Calculated properties

At the EAM (force field) level, PtFe (space group Pm3̄m, no. 221) (remark: not the ground state) shows a bulk modulus of 246 GPa. When PtFe (L1_0 tetragonal, P4/mmm) is measured, the bulk modulus is 231 GPa (300 K, high-pressure synchrotron powder XRD).

According to PBE+D3(BJ), BiSbTe₃ (space group R3m, no. 160) (under uniaxial strain of +1.5% in the [11̄00] direction) has an energy relative to the unstrained cell of 1.076 meV/atom and a uniaxial stress, positive in tension of 0.743 GPa.

According to rev-vdW-DF2, alpha-tin monoxide (biaxially strained by +3% in the (001) plane) has a theoretical band gap of 0.60 eV. In experiments on unstrained SnO (P4/nmm), the band gap is 0.7 eV (indirect, optical absorption).

According to PBEsol, B6N5P (space group R3) (-1.2% biaxial strain in the (0001) plane) has a lattice constant a of 4.562 Å, a lattice constant c of 13.28 Å, a density of 3.451 g/cm³, a mean distance to the nearest neighbour of 1.595 Å, a shortest distance from P to its first shell of neighbours of 1.807 Å and a longest distance from P to its first shell of neighbours of 1.816 Å.

At the PBEsol level, LiNbO₃ (lithium niobate) (space group R3c, no. 161) (at 12 GPa) shows an enthalpy relative to the R-3c structure of -39.22 meV/atom.

At the PBE+D3(BJ) level, PtSn₃S₅Se₃ (space group Pm, no. 6) shows a density of 5.888 g/cm³, a mean distance to the nearest neighbour of 2.542 Å, a lattice constant a of 6.407 Å, a lattice constant b of 3.705 Å, a lattice constant c of 11.27 Å and a β of the conventional cell of 90.12 °.

At the PET-MAD-S 1.6 (machine-learned potential) level, SrIn₂P₂ (space group P6₃/mmc, no. 194) shows an energy of formation of -0.78 eV/atom.

At the PBEsol level, Ba₂SnTiO₆ (space group Fm3̄m, no. 225) shows a volume of 13.3 Å³/atom.